Simulation summary

r2SCAN+rVV10 run on NaB2N2 [P2_1] finished: V/N = 17.0 Å3/atom
r2SCAN+rVV10 run on KAgV2O6 [C2/c] finished: E_form = -2.23 eV per atom
anisotropic Eliashberg theory in PBEsol run on BaSr2Au [R-3m] finished: critical temperature within the anisotropic Migdal–Eliashberg formalism = 0.0 K
PBEsol run on PrPd5Zn2 [I4/mmm] finished: E_form = -0.64 eV per atom
r²SCAN run on CsNbN2 [Ima2], no spin finished: V/N = 21.1 Å3/atom
r²SCAN run on Sr2PbSi2 [Cmmm] finished: V/N = 28.0 Å3/atom
r2SCAN+rVV10 run on Na4CdSb2 [R-3m] finished: frequency of the lowest-lying optic mode at the zone centre = 19 cm⁻¹, highest Γ-point phonon frequency including LO–TO splitting = 234 cm⁻¹
r2SCAN+D4, from the Fermi surface run on Ta2Te [P4/mmm] finished: ⟨ħω_p⟩ = 3.37 eV
r2SCAN+rVV10 run on RaPoO3 [I4/mcm] finished: E_form = -1.99 eV per atom
PBEsol run on Sc2Sn7 [I-4m2], wavelength: 633, thickness: 10 finished: minimum principal-axis plasma energy ħω_p,min = 2.18 eV, Ep,mid/Ep,max of the three principal plasma energies = 1, 633 nm reflectivity = 74 %, plasmonic quality factor −ε1/ε2 at 633 nm = 0.88, perceptual lightness L* = 88, redness (a*) = 1
HSE06 run on Th2(CN2)N2 [Immm] finished: computed minimum vertical gap between the valence and conduction bands = 3.15 eV
r2SCAN+rVV10 run on SrBeSi [P6_3/mmc] finished: E_form = -0.34 eV per atom
time-dependent LDA run on Sr2GaSnN [P2_1/m] finished: main peak position of the TDDFT energy-loss function = 12.4 eV
HSE06 run on Ruddlesden–Popper Cs3Cd2Cl7 finished: computed Eg = 3.86 eV; vs observed: Cs3Cd2Cl7 (Ruddlesden-Popper n=2, I4/mmm): optical gap = 4.7 eV (nanostructure, diffuse reflectance UV-vis)
r²SCAN run on ThB6 [Pm-3m] finished: E_form = -0.53 eV per atom; vs observed: formation enthalpy = -66 kcal/mol, or -0.409 eV/atom (cubic, D2_1 type, 298 K)
r²SCAN run on hexagonal Pr(OH)3 finished: V/N = 9.8 Å3/atom
r²SCAN run on ordered Na0.5Li2.5Sn [R3m] finished: E_form = -0.35 eV per atom
PBEsol run on spinel CuTi2S4 [Fd-3m] finished: V/N = 17.2 Å3/atom; vs observed: volume = 17.89 Å³/atom (293 K, diffraction)
r²SCAN run on Li2Sb [Pmmn] finished: magnetization M = 0.00 μ_B/atom
r²SCAN run on CaSc2S4 [C2/m] finished: computed minimum vertical gap between the valence and conduction bands = 1.66 eV
r2SCAN+rVV10 run on BaAg4Te3 [P4/mmm] finished: mass per unit volume = 7.28 g/cm^3, energy relative to the most stable decomposition products = 47 meV per atom, cohesive energy (E_coh) = 3.36 eV per atom
r²SCAN run on Ni2BeGa [Fm-3m] finished: magnetization M = 0.00 μ_B/atom
a calculation of effective masses (r2SCAN on HSE06's structure, without spin-orbit coupling) run on ScIn3O6 [R3] finished: average effective mass of holes = 3.17 mₑ, electron density-of-states effective mass = 0.30 mₑ, smallest principal value of the conduction-band effective mass tensor = 0.29 mₑ, largest principal value of the conduction-band effective mass tensor = 0.32 mₑ, interband spacing to the next-higher band at the electron band edge = 2.86 eV, m*_DOS,h = 13.73 mₑ
r²SCAN run on La2Hf3O9 [Pmc2_1] finished: high-frequency relative permittivity = 4.29, frequency of the lowest-lying optic mode at the zone centre = 41 cm⁻¹, highest Γ-point phonon frequency including LO–TO splitting = 828 cm⁻¹, average frequency of the IR-active modes = 68 cm⁻¹